DFT results

Formula	Space group	measured	Method	Mean atomic volume [A^3/atom]
Ru₃PtAl₄	Pmmm, no. 47	-	DFT (r2SCAN)	13
MnRh₃Pt	P2₁/m, no. 11	-	DFT (r2SCAN)	14
gadolinia	R3̄c, no. 167	Gd2O3 (Ia-3): volume = 15.70 Å³/atom (diffraction)	DFT (r2SCAN)	15
Cs2KGdAt6	Fm-3m	-	r2SCAN+rVV10	53
RbNaOsO₄	I4̄, no. 82	-	DFT (r2SCAN)	21
AgTi₂S₄	C2/m, no. 12	-	DFT (r2SCAN)	19
Li₂AgScI₆	R3, no. 146	-	r2SCAN+rVV10	32
TlCm₅Se₈	I4̄, no. 82	-	r2SCAN+rVV10	25
PbFeIn₂O₆	R3, no. 146	-	r2SCAN+U	13
K₃La₃PuO₈	R3̄m, no. 166	-	DFT (r2SCAN)	19
Yb₂PdWO₆	C2/m, no. 12	-	r2SCAN+U	13
FeNiP₄	P2/m, no. 10	-	DFT (r2SCAN)	13
PdAu₆Zn₈	R3̄, no. 148	-	DFT (r2SCAN)	17
Rb₄ZnBi₂	R3̄m, no. 166	-	r2SCAN+rVV10	48
BaTiGe₂O₇	C2, no. 5	-	DFT (r2SCAN)	13
BaPtP₂	Cm, no. 8	-	DFT (r2SCAN)	24
Sc₆AgAu₅	Cmmm, no. 65	-	DFT (r2SCAN)	19
silver aluminate	R3m, no. 160	AgAlO2 (P63/mmc): volume = 11.09 Å³/atom (diffraction)	DFT (r2SCAN)	11
Cs₂CrVBr₆	C2/m, no. 12	-	r2SCAN+U+rVV10	31
Fe₂V₃P₆O₂₄Te	P1, no. 1	-	r2SCAN+U	12
CoPt	P4/nmm, no. 129	CoPt (P4/mmm): volume = 13.34 Å³/atom (diffraction)	DFT (r2SCAN)	13
Ga₂TeSe₂	Cc, no. 9	Ga2TeSe2 (I41md): volume = 28.26 Å³/atom (diffraction)	r2SCAN+rVV10	27
Pd5TlAs	P4/mmm	-	DFT (r2SCAN)	17
Bi2AmO4Br	P4/mmm	-	DFT (r2SCAN)	18